Simulation summary

Calculations on ScCo2Sn in Fm-3m (biaxial ε∥ = +1.5%, (001) plane) with HSE06 (remark: doubtful; without LO-TO splitting) yield a highest zone-center phonon frequency of 259 cm-1. Calculations on As5P3 in P3m1 (+3% uniaxial deformation along [11-20], cell otherwise fixed) with HISS+SOC yield a theoretical band gap of 0.00 eV. With HSEsol, we obtain for Sr2Pd3Ge in R-3m a density of states within about 0.2 eV of the Fermi level of 0.318 states/eV per atom, a shear modulus (Hill average) of 25.58 GPa, a Young's modulus (Hill average) of 69.93 GPa, an elastic constant C11 of 138.3 GPa, an elastic constant C12 of 53.18 GPa and an elastic constant C13 of 62.70 GPa. With r2SCAN, we obtain for NaZnSeH in R-3m (+1.5% biaxial strain in the (11-20) plane, other dimensions held) a mean distance to the nearest neighbour of 2.117 Å, a shortest distance from Se to its first shell of neighbours of 2.493 Å and a longest distance from Se to its first shell of neighbours of 2.503 Å. Calculations on LaCuNiGe2 in I-4m2 (on the lattice of LaCuAuGe2) with r2SCAN yield a resistivity times mean free path, ρλ (along c) of 11.07 10⁻¹⁶ Ω m². With MACE-MPA-0 (machine-learned potential), we obtain for LaNi3ZnAl in P2/m a shear modulus (Hill average) of 46.76 GPa, a Young's modulus (Hill average) of 121.7 GPa, a Poisson's ratio (Hill average) of 0.302, a longitudinal speed of sound in a polycrystal of 4.802 km/s, a transverse speed of sound in a polycrystal of 2.558 km/s and an elastic Debye temperature of 339.2 K. With WC, we obtain for hafnon (HfSiO4) (remark: doubtful: it includes the strain energy of another functional's geometry) a formation energy of -3.21 eV/atom. As measured, HfSiO4 (I41/amd) has a formation enthalpy of -2050 kJ/mol (powder, 298 K, drop solution calorimetry). With r2SCAN+rVV10, we obtain for Zr3TiN4O2 in Cm a theoretical band gap of 1.56 eV. With PET-OMat-S (machine-learned potential), we obtain for Er2CuAu in Fm-3m (remark: without LO-TO splitting) a highest zone-center phonon frequency of 114 cm-1. Calculations on ferroelectric orthorhombic ZrO2 (biaxial ε∥ = +0.5%, (010) plane) with PET-OMat-S (machine-learned potential) yield an energy relative to the unstrained cell of 0.643 meV/atom and a mean in-plane stress, positive in tension of 1.733 GPa. With LDA, we obtain for CaF2 in Pnma a volume of 11.5 Å³/atom. Experiment gives CaF2 (Fm-3m) a volume of 13.59 Å³/atom (298 K, diffraction). With r2SCAN+D3(BJ), we obtain for Cu2SnCl6 in R-3 (remark: doubtful) a hole mass (harmonic mean over directions) of 4.186 m_e. Calculations on GaAlNP in P3m1 (at 3 GPa) with B1WC yield a volume of 14.8 Å³/atom. Calculations on cubic TaC (+3% uniaxial deformation along [111], cell otherwise fixed) with LAK yield a density of states within about 0.2 eV of the Fermi level of 0.309 states/eV per atom, a mean Fermi velocity of 9.823 10⁵ m/s, an energy relative to the unstrained cell of 17.15 meV/atom and a uniaxial stress, positive in tension of 16.09 GPa. Calculations on AlB2P2As in Imm2 (+1% equibiaxial strain in (100), other strain components zero) with HSE06 yield a mean distance to the nearest neighbour of 2.090 Å, a shortest distance from P to its first shell of neighbours of 2.028 Å and a longest distance from P to its first shell of neighbours of 2.058 Å. Calculations on Sc4Te7Se in Cm with PET-OMat-S (machine-learned potential) yield a volume of 26.6 Å³/atom. Calculations on HfTiHg in P4/nmm with MS-PBEl yield a density of states within about 0.2 eV of the Fermi level of 1.024 states/eV per atom. Calculations on VTaCSe2 in P3m1 (biaxial ε∥ = +0.75%, (11-20) plane) with LDA yield a density of states within about 0.2 eV of the Fermi level of 0.207 states/eV per atom, an energy relative to the unstrained cell of 0.940 meV/atom and a mean in-plane stress, positive in tension of 1.329 GPa. Calculations on SiSn in R-3m with r2SCAN+SOC yield a volume of 27.0 Å³/atom. With r2SCAN, we obtain for TaMn3Ge2C2 in P3m1 a density of 8.910 g/cm³, a mean distance to the nearest neighbour of 2.175 Å, a lattice constant a of 3.060 Å, a lattice constant c of 11.83 Å and a mean distance from the Ta site to its 3 nearest neighbours of 2.142 Å. Calculations on antiperovskite Li3SH with HSE06 yield a volume of 10.8 Å³/atom. With r2SCAN, we obtain for CaBi2ZrO6 in R3 (pressure: 4.5 GPa) a lowest optical phonon at the zone centre (negative if imaginary) of 80.01 cm⁻¹, a mean electronic relative permittivity of 5.308, a long-wavelength refractive index (mean over directions) of 2.304 and a birefringence (extraordinary less ordinary index) of -0.077. With PET-OMAD-S (machine-learned potential), we obtain for PdCuSn2 in Fm-3m an elastic constant C11 of 90.18 GPa, an elastic constant C12 of 96.67 GPa and an elastic constant C44 of 2.23 GPa. With PET-OMAD-S (machine-learned potential), we obtain for TaNb3P4 in Cm a bulk modulus of 183 GPa.